DFT results

formula; symmetry; experiment; method; remark; result
In4Te3; Pnnm, no. 58; -; r²SCAN+rVV10; -; incompressibility 31 GPa
BaCaSn2; Cmcm; -; DFT (r2SCAN); -; formation energy per atom -0.8 eV/atom
Li3SmDy2Se6; C2/m, no. 12; -; r²SCAN shifted to the HSE06 gap; 4f levels left out; "calculated energy difference ΔE (absorption onset minus band gap) 1.12 eV; E_onset (direct absorption, α = 10/μm) 3.47 eV; coefficient of direct absorption for 589 nm light 0.00 per μm; ideal solar cell efficiency η (thickness L = 0.5 μm, direct absorption) 1.2 %"
RhNbO4; I41md, no. 109; -; DFT (r2SCAN); -; average electron effective mass 2.70 m_0
CaAcBiTe; R3m, no. 160; -; r²SCAN+rVV10; -; formation energy per atom -1.5 eV/atom
Ti2Sn; P63/mmc; -; DFT (r2SCAN); -; formation energy per atom -0.4 eV/atom
Mn3SnCl8; R-3m, no. 166; -; hybrid DFT (HSE06); -; "calculated direct gap Eg^dir 4.11 eV; calculated Eg (with SOC) 3.98 eV"
C18H10N2S2; Pmn21, no. 31; -; r²SCAN+rVV10; -; "shortest C–H distance 1.08 Å; shortest C–N distance 1.31 Å; closest C–C contact distance 1.37 Å; shortest C–S distance 1.76 Å"
Ba2AuP; R3m, no. 160; -; r²SCAN+rVV10; -; valence-band separation Ev1 − Ev2 0.00 eV
Na2S2O6; P-31m; -; hybrid DFT (HSE06); -; calculated bandgap 6.5 eV
Cu2PS3; Imm2, no. 44; -; DFT (r2SCAN); -; "intraband plasma frequency 3.21 eV; square root of the mean-square Fermi velocity 6.14 ×10⁵ m/s; λ × ρ0 42.2 ×10⁻¹⁶ Ω m²; minimum plasma energy ħω_p 0.61 eV; largest intraband plasma frequency 5.49 eV; ρλ product along the best axis 15.8 ×10⁻¹⁶ Ω m²"
PbU2S5; P21/c; -; hybrid DFT (HSE06); -; calculated direct gap Eg^dir 1.88 eV
Ti2Ir3In; P4/mmm; -; DFT (r2SCAN); metallic, and in good metals electrons carry most of the heat; "ratio of bulk to shear moduli (K/G) 2.36; longitudinal elastic wave velocity (vl) 4.87 km/s; shear-wave speed cs 2.53 km/s; mean sound velocity vm 2.84 km/s; Debye temperature (ΘD) 338 K; minimum lattice thermal conductivity κ_min 0.89 W/(m·K)"
NbHTeS; R3m, no. 160; -; r²SCAN+rVV10 shifted to the HSE06 gap; -; "static refractive index n(0) 3.44; ε∞ 11.8; optical constant n at 589 nm 4.06; optical anisotropy Δn in the long-wavelength limit 0.418; birefringence (λ = 589 nm) 0.609; E_onset (direct absorption, α = 1/μm) 2.20 eV"
Cs2Zr(BO3)2; R-3m, no. 166; -; r²SCAN+rVV10; -; "shear modulus μ 38.1 GPa; elastic modulus 94.2 GPa; Poisson ratio 0.24; mass per unit volume 4.67 g cm⁻³; B 37.5 GPa; universal anisotropy index (5G_V/GR + KV/KR − 6) 4.2"
ErMoO4F; P21/c, no. 14; -; DFT (r2SCAN); -; "principal EFG component Vzz at the Mo site 5.76 ×10²¹ V/m²; asymmetry parameter η of the Mo EFG tensor 0.76; unsigned quadrupole coupling constant (QCC) of Mo 3.07 MHz; highest zero-field quadrupole resonance frequency of the Mo nuclei 0.844 MHz; principal EFG component Vzz at the F site -2.87 ×10²¹ V/m²; asymmetry parameter η of the F EFG tensor 0.71"
Ce2MnN3; Immm, no. 71; -; DFT (r2SCAN); -; "intraband plasma frequency 0.94 eV; square root of the mean-square Fermi velocity 0.76 ×10⁵ m/s; λ × ρ0 51.1 ×10⁻¹⁶ Ω m²; minimum plasma energy ħω_p 0.53 eV; largest intraband plasma frequency 1.43 eV; ρλ product along the best axis 24.0 ×10⁻¹⁶ Ω m²"
PdAuZn4; C2/m, no. 12; -; DFT (r2SCAN); -; total DOS at the Fermi energy calculated with SOC 0.26 per eV per atom
C8H20Cl4MoO2; P21/c; -; r²SCAN+rVV10; -; "shortest H–C distance 1.08 Å; shortest C–O distance 1.47 Å; shortest Mo–O distance 2.06 Å; shortest Mo–Cl distance 2.37 Å"
Sr4CaFe2O6S2; P-4m2, no. 115; -; DFT (r2SCAN); -; average electron effective mass 16.00 m_0
BaFeGe2; C2/m, no. 12; -; DFT (r2SCAN); -; "avg. Bader vol. (Ba) 26.0 Å³; avg. Bader vol. (Fe) 15.8 Å³; avg. Bader vol. (Ge) 25.5 Å³"
TaNbRhCu; Pmmm; -; DFT (r2SCAN); -; "intraband plasma frequency 6.21 eV; square root of the mean-square Fermi velocity 5.61 ×10⁵ m/s; λ × ρ0 7.68 ×10⁻¹⁶ Ω m²; minimum plasma energy ħω_p 5.95 eV; largest intraband plasma frequency 6.44 eV; ρλ product along the best axis 7.03 ×10⁻¹⁶ Ω m²"
RbGdZnSe3; Cmcm, no. 63; -; r²SCAN+rVV10; -; "unsigned quadrupole coupling constant (QCC) of Gd 201 MHz; highest zero-field quadrupole resonance frequency of the Gd nuclei 101 MHz; principal EFG component Vzz at the Zn site -3.93 ×10²¹ V/m²; asymmetry parameter η of the Zn EFG tensor 0.25; unsigned quadrupole coupling constant (QCC) of Zn 11.6 MHz; highest zero-field quadrupole resonance frequency of the Zn nuclei 3.44 MHz"
Sr2PdP2; C2/m, no. 12; -; DFT (r2SCAN); -; "number of 4d electrons per palladium atom in filled states 9.4; occupied Pd 4d band center relative to the Fermi level -3.26 eV; number of 3p electrons per phosphorus atom in filled states 4.3; occupied P 3p band center relative to the Fermi level -2.41 eV"
GdV6Sn6; P6/mmm, no. 191; saturation moment per atom = 0.5385 μB (MgFe6Ge6-type hexagonal, single crystal, in a saturating field, 2 K, isothermal magnetisation); DFT (r2SCAN); -; magnetic moment per atom 0.4 Bohr magnetons per atom
Ca2SnS3; P-3m1, no. 164; -; r²SCAN shifted to the HSE06 gap; -; "static refractive index n(0) 2.59; ε∞ 6.73; optical constant n at 589 nm 2.82; optical anisotropy Δn in the long-wavelength limit 0.028; birefringence (λ = 589 nm) 0.046; E_onset (direct absorption, α = 1/μm) 2.68 eV"
Sr2In3Sn; Cm, no. 8; -; DFT (r2SCAN); -; elastic constant C46 -4.5 GPa
Cu2ZnSiTe3S; Cm, no. 8; -; DFT (r2SCAN); -; average electron effective mass 0.27 m_0
La2Ni2Ag; Cmmm, no. 65; -; DFT (r2SCAN); -; "elastic constant C44 17.3 GPa; elastic constant C55 16.8 GPa; elastic constant C66 16.4 GPa"
Mg2HgCdSe4; I-42m, no. 121; -; r²SCAN+rVV10; -; "electron effective mass in the ab plane 0.15 m_0; electron effective mass along [001] 0.18 m_0"
Li4RuSiO6; C2, no. 5; -; hybrid DFT (HSE06); -; calculated bandgap 1.9 eV
La3Pt4Ga2; C2/m; -; DFT (r2SCAN); -; "wavelength of the reflectance dip 510 nm; minimum reflectance of the dip 41 %"